Simulation summary

| Crystal | Space group | Case | experiment | Method | Remark | E_vac − E_CBM [eV] |
|---|---|---|---|---|---|---|
| InAlNSb | No. 160 | (11-20) face, film thickness 3.8 Å | - | LDA | - | 3.9 |
| Ge2STe | No. 8 | (010) face, film thickness 4.0 Å | - | PBE | - | 3.9 |
| SiGe2N4 | No. 11 | (010) face, film thickness 4.5 Å | - | r2SCAN | - | 5.4 |
| lead(II) sulfide | - | (001) surface slab, thickness ≈ 12 Å, Cd substituted for the outermost Pb | - | optB86b-vdW | - | 4.9 |
| CdZnTe2 | No. 156 | (11-20) face, film thickness 4.4 Å | - | HSE06@PBE | - | 2.9 |
| HfO2 | - | (100) film, about 9 Å thick | - | LDA | - | 2.4 |
| Ga2SeS | No. 186 | two-dimensional crystal, 2-layer | - | r2SCAN+D3(BJ) | doubtful | 4.1 |
| InTe | C2/m | (110) surface, 8.3 Å film | - | HSEsol | - | 4.7 |
| arsenic(III) sulfide | - | two-dimensional crystal | - | WC | - | 3.8 |
| gallium(II) sulfide | No. 160 | two-dimensional crystal, 2-layer | - | r2SCAN | - | 3.8 |
| PbSnSTe | No. 160 | (11-20) face, film thickness 8.8 Å | - | HSE06@PBE | - | 3.4 |
| lithium indium telluride | No. 156 | (11-20) face, film thickness 6.8 Å | - | HSE06+D3(BJ) | - | 3.9 |
| GeSi3 | No. 160 | (11-20) face, 7.8 Å layer with hydrogen surface passivation | - | PBEsol | - | 3.5 |
| aluminum monoxycarbide | No. 160 | (11-20) face, film thickness 6.5 Å | - | PBEsol | - | 4.7 |
| monoclinic InSe | C2/m | sheet, 1 layer | InSe (layered, R3m): electron affinity = 4.45 eV (few layers) | LDA | - | 3.9 |
| hafnium germanate | No. 65 | (010) face, film thickness 6.7 Å | - | PBEsol | - | 5.7 |
| Mg3Zn2O5 | C2/m | (100) surface, 17.3 Å film | - | PBEsol | - | 3.9 |
| 2H-WSSe | No. 186 | two-dimensional crystal, 2-layer | - | PBE+D3(BJ) | doubtful | 3.3 |
| H4FeMnO4 | No. 10 | two-dimensional crystal, 2-layer | - | rVV10 | not the ground state | 1.9 |
| lanthanum copper oxyselenide | No. 129 | (100) face, film thickness 8.0 Å | - | revTPSS | - | 2.1 |
| beta-gallium(III) oxide | No. 12 | (100) face, film thickness 11.9 Å | electron affinity = 4 eV (single crystal, (100) face, photoemission spectroscopy) | HSE06@PBE | - | 4.4 |
| O3-type sodium cobalt oxide | - | (11-20) face, film thickness 5.8 Å | - | PBE+U | - | 2.7 |
| SnSSe | No. 12 | two-dimensional crystal, 2-layer | - | r2SCAN+D3(BJ) | - | 5.2 |
| InGa2P2As | - | (100) film, about 8 Å thick (on the ordered crystal's own axes) | - | PBE | - | 3.9 |
| SnPtS2Se2 | No. 6 | two-dimensional crystal, 1 monolayer | - | LDA | doubtful | 5.3 |
| antifluorite Mg2Ge | Fm-3m | (111) surface, 14.7 Å film | - | SCAN | - | 2.7 |
| α-PbO2-type GeO2 | Pbcn | (001) surface, 9.6 Å film | - | HSE06@PBE | - | 4.8 |
| In2Ga3As5 | No. 5 | (100) face, film thickness 18.5 Å | - | AM05 | - | 3.6 |
| 1T-tin diselenide | - | two-dimensional crystal, 4-layer | SnSe2 (P-3m1): electron affinity = 5.18 eV (n-type) | HSE06@PBE | - | 5.2 |
| ZrPt3Se8 | - | two-dimensional crystal | - | HSE06@PBE | - | 4.6 |
| Si2CN4 | Aea2 | (100) surface, 13.8 Å film | - | PBE | - | 2.8 |
| Zn5S2Se2Te | No. 44 | (100) face, film thickness 8.0 Å | - | optB88-vdW | - | 3.9 |